Computed values

compound; space group; system; observed; theory; mean atomic volume [A^3/atom]
WP2; Cmc21; +1% uniaxial strain along [010]; unstrained WP2 (Cmc21): volume 14.64 Å³/atom (diffraction); GGA-PBE; 15.0
CoV2Se4; C2/m, monoclinic; uniaxial strain ∥ [100]: +2%; -; PET-OMAD-S (machine-learned potential); 16.1
Pt3NiAl4; R3, rhombohedral; under biaxial strain of +2.4% in the (0001) plane; -; EAM (force field); 15.0
Sr3HfZrO7; I4mm, tetragonal; -; -; MACE-MPA-0 (machine-learned potential); 15.2
ZrTi2N3; Immm, orthorhombic; -; -; SevenNet-l3i5 (machine-learned potential); 10.5
alpha-Ta2C; P-3m1; -2% biaxial strain in the (0001) plane; unstrained Ta2C (P-3m1): volume 13.77 Å³/atom (293 K, diffraction); GGA-PBE; 13.6
PdCd3; Pm-3m; -; -; PET-OMAD-S (machine-learned potential); 18.0
In7NP6; Imm2, orthorhombic; -; -; DFT-LDA; 23.5